DFT results

Y2TaNbO8 in Immm | HSE06@PBE | calculated band gap 4.34 eV
hcp Fe, +1.5% biaxial strain in (0001), no Poisson relaxation | DFT-PBE | calculated band gap 0.00 eV; vs expt.: unstrained Fe (Im-3m): band gap 0 eV (a metal, no gap)